Calculated properties

CuAu-ordered Ga0.5Al0.5N (P-4m2, no. 115) / DFT-PBEsol / lattice parameter a 3.142 Å / c 4.423 Å
CaLaCd2 (Fm-3m, no. 225), neutral calcium-on-lanthanum antisite defect, 32-atom cell / DFT-r2SCAN / density of states N(E) averaged over approximately E_F ± 0.4 eV 0.643 states/eV per atom
Fe3Co (Cmmm), (010) surface, 7.9 Å film / PET-OMat-S (machine-learned potential) / surface energy per unit area 2.4 J/m2
infinite-layer CaCuO2 / DFT-PBEsol / density of states N(E) averaged over approximately E_F ± 0.4 eV 0.178 states/eV per atom
ordered Hf0.5Zr0.5O2 (P2_1, no. 4) / DFT-PBE / calculated energy band gap 4.0 eV
face-centered cubic silver, (111) slab, 4.8 Å film / revPBE (remark: doubtful: it includes the strain energy of another functional's geometry) / surface energy per unit area 0.6 J/m2 [lab value: Ag (Fm-3m): mean surface energy = 1.14 J/m² (crystal-vapor)]
molybdenum mononitride, (11-20)-oriented film, about 9 Å thick, with Nb for the outermost Mo / DFT-PBE / mean nearest-neighbor separation 2.132 Å / height difference Δz between the highest and lowest atoms 7.052 Å / nearest-neighbour distance from a substitution site to the rest of the slab 2.079 Å
AuAgAl (R3m, no. 160), (11-20) slab, 5.9 Å film / DFT-PBEsol / work function Φ 4.4 eV
In2GaAl2As5 (Cm, no. 8), lead substitutional on indium (site 2 of 2), 1 in 6 / DFT-PBE (remark: doubtful) / total magnetic moment per cell 0.320 μB / highest spin magnetic moment among all atomic sites 0.034 μB
RuNiAgAl2 (I4mm, no. 107), neutral aluminum-on-ruthenium antisite defect, 25-atom cell / DFT-PBE / density of states N(E) averaged over approximately E_F ± 0.4 eV 0.414 states/eV per atom
HfZrTiN3 (Imm2) / PET-MAD-S 1.6 (machine-learned potential) / atomic volume 11 Å3/atom
Al3NPAs (P3m1), (11-20) surface, 7.3 Å film / DFT-r2SCAN / surface energy per unit area 0.4 J/m2
α-platinum dioxide (P-3m1, no. 164), two-dimensional (2D) nanosheet, 3 layers / LDA (VWN) / hole eff. mass (directional harmonic avg.) 1.944 m₀
MoSSe (Imm2, no. 44) / SCAN (remark: doubtful) / CBM effective mass 0.54 m₀
MnCo4Ni3 (P-4m2, no. 115), neutral missing nickel atom (next to 8 Co, 2 Mn and 2 Ni), 32-atom cell / DFT-PBEsol / mean outward NN displacement Δr around the defect -0.028 Å / maximum host-atom displacement 0.059 Å
PbSn4Se5 (I4/mmm, no. 139) / MACE-MPA-0 (machine-learned potential) / atomic volume 28 Å3/atom
Na2LiCo3O6 (C2/m, no. 12) / DFT-PBE / G_VRH 85.33 GPa / Young's modulus (Voigt–Reuss–Hill average) 213.0 GPa / ν (Hill average) 0.248 / v_L (polycrystal) 7.229 km/s / transverse sound velocity v_t of the polycrystalline aggregate 4.183 km/s
Co3Ru (Pm-3m, no. 221) / AM05 (remark: doubtful: it includes the strain energy of another functional's geometry) / alloy formation energy referenced to the Fm-3m phases of cobalt and ruthenium 85.27 meV per atom
S-phase MgCuAl2 / DFT-PBEsol / atomic volume 16 Å3/atom [lab value: volume = 16.55 Å³/atom (diffraction)]
TiCrSe2 (P-3m1) / DFT-PBE / density of states N(E) averaged over approximately E_F ± 0.2 eV 0.601 states/eV per atom / spin polarisation in the vicinity of the Fermi level -1.25 % / highest spin magnetic moment among all atomic sites 3.350 μB
1T-tin diselenide (P-3m1, no. 164), two-dimensional (2D) nanosheet, 2 layers / PBE+D3 / electron affinity (EA) 5.3 eV [lab value: SnSe2 (P-3m1): electron affinity = 5.18 eV (n-type)]
zinc germanium nitride (P2_1/c, no. 14), (010) slab, 12.7 Å film / DFT-PBEsol / electron affinity (EA) 4.3 eV
ordered GaAs0.8Sb0.2 (Imm2, no. 44) / PET-OMat-S (machine-learned potential) / G_VRH 36.12 GPa / Young's modulus (Voigt–Reuss–Hill average) 88.90 GPa
ordered Ge0.2Si0.8C (P3m1, no. 156), neutral germanium-on-silicon antisite defect (site 4 of 4), 40-atom cell / HSE06@PBE / calculated largest E_g near the Fermi energy 2.586 eV / calculated highest occupied to lowest unoccupied eigenvalue gap 2.586 eV